Simulation summary

Compound  Symmetry  System  observed  Functional  Remark  Result
green phase CuYb2BaO5  -  -  -  DFT-LDA  -  spin magnetic moment of Yb 0.66 Bohr magnetons; spin magnetic moment of Cu 0.10 Bohr magnetons
monoclinic BaKB5O9  P21/c, #14  -  -  r²SCANh  -  enthalpy of formation -2.76 eV atom⁻¹
cubic Cr2ZnO4  Fd-3m, #227  -  -  r2SCAN meta-GGA  -  C33 280 GPa; C44 90.0 GPa; C66 90.0 GPa
SrCd2Sb2  P-3m1  -  -  rVV10  -  enthalpy of formation -0.49 eV atom⁻¹
D024 Pd3Zr  -  -  volume 15.74 Å³/atom (diffraction)  revPBE+D3  -  V/N 15.5 Å^3/atom
CsYHgSe3  Cmcm  -  band gap 2.54 eV (single crystal, (001) face, single-crystal optical absorption)  B3LYP  -  theoretical smallest direct band-gap energy E_g,dir 2.57 eV
orthorhombic HgCs2Cl4  Pnma, #62  -  -  optB88-vdW  -  B_0 14 GPa
alpha-W2YbKO8  -  -  -  BLYP  -  lattice constant a 11.133 Å; unit-cell edge length b 10.561 Å; unit cell dimension c 7.724 Å; lattice parameter β 131.94 deg
monoclinic GaBr3  P21/c, #14  -  GaBr3 (phase not stated): formation enthalpy -92.4 kcal/mol, or -1 eV/atom (298 K)  DFT-LDA  -  enthalpy of formation -0.74 eV atom⁻¹
spinel Cr2CdSe4  -  -  -  SCAN  -  spin magnetic moment of Cr 2.87 Bohr magnetons
tetragonal AuCsI3 perovskite  -  -  volume 41.49 Å³/atom (297 K, diffraction)  HSE06 hybrid DFT  -  V/N 44.7 Å^3/atom
orthorhombic ZnBaF4  Cmc21, #36  -  -  rev-vdW-DF2  -  C33 76.0 GPa; C44 17.7 GPa; C66 28.0 GPa
B2 CsBr  -  -  bulk modulus 15.6 GPa (cubic, single crystal, 298 K, from single-crystal elastic constants)  HSEsol  -  B_0 16 GPa
spinel Sc2CdS4  -  -  a = 10.726 Å (experimental value from ICSD)  GGA-PBE  -  lattice constant a 10.819 Å
orthorhombic V4KO10  Cmcm, #63  -  volume 13.26 Å³/atom (diffraction)  HSE06+D3  -  V/N 12.8 Å^3/atom
monoclinic CsH2PO4  P21/m, #11  -  formation enthalpy -374 kcal/mol (298 K)  r2SCAN meta-GGA  -  enthalpy of formation -1.96 eV atom⁻¹
orthorhombic perovskite ZrCaO3  -  -  a = 4.02 Å (perovskite, on the paper's own axes)  HSE06+D3  -  lattice constant a 5.715 Å; unit-cell edge length b 7.931 Å; unit cell dimension c 5.523 Å
K2SiO3  P21/c  -  -  HSEsol  -  theoretical band-gap energy 5.60 eV
beta-Ge3N4  P63/m, #176  using the r²SCAN-relaxed structure  Ge3N4 (phase not stated): formation enthalpy -61.9 kJ/mol (298 K)  RPA  -  enthalpy of formation -0.13 eV atom⁻¹
hexagonal GaPtMn  -  -  a = 4.334, c = 5.583 Å (single crystal, 300 K, single-crystal X-ray diffraction)  GGA-PBEsol  -  unit cell dimension c 5.399 Å
alpha-Sn2Hg3K2S8  -  -  a = 19.563, b = 9.853, c = 8.467 Å (293 K, diffraction, on the paper's own axes)  AM05  -  lattice constant a 19.829 Å; unit-cell edge length b 9.951 Å; unit cell dimension c 8.788 Å
Ruddlesden-Popper Sr2TiO4  I4/mmm  -  -  RPBE  of the electrons alone, at long wavelengths  refractive index 2.22; optical birefringence 0.0727
cubic GaZrPd2  Fm-3m, #225  -  -  LAK  -  enthalpy of formation -0.64 eV atom⁻¹
Na3MoO4Cl  P4/nmm  on the r2SCAN structure  -  PBE0  -  theoretical band-gap energy 6.66 eV